Simulation summary

Within r²SCAN+rVV10, hexagonal Be₇N₂O₄ (P6₃/mmc) is found to have a cell volume per atom of 6.8 Å3/atom.
Within r²SCAN, hexagonal B₁₀C₂Ti₇ (P6̄m2) is found to have a formation enthalpy of -1.08 eV atom⁻¹.
rhombohedral CoPd₄SbSc₃Te₃ (R3m) was studied in r²SCAN, where its formation enthalpy equals -0.80 eV atom⁻¹.
Within r²SCAN+rVV10, monoclinic O₃STe₂ (P2₁) is found to have a formation enthalpy of -0.85 eV atom⁻¹.
Within r²SCAN+U+rVV10, rhombohedral FeO₆Sb₃ (R3c) is found to have a cell volume per atom of 18.6 Å3/atom.
In experiments on KVO3 (Pbcm), the band gap is 3.1 eV (powder, 295 K, diffuse reflectance). Within HSE, orthorhombic potassium vanadium trioxide (KVO₃) (Pbcm) is found to have a computed lowest direct bandgap of 4.62 eV.
Within r²SCAN+U+rVV10, orthorhombic Br₄FeNa (P2₁2₁2₁) is found to have a maximum altermagnetic splitting ΔE_max of 0.09 eV, an average altermagnetic spin splitting of 0.009 eV and an E(lowest non-altermagnetic order) − E(lowest altermagnetic order) of 2.6 meV per magnetic atom.
monoclinic lithium vanadium diphosphate (LiVP₂O₇) (C2) was studied in r²SCAN+U, where its computed band gap equals 1.40 eV.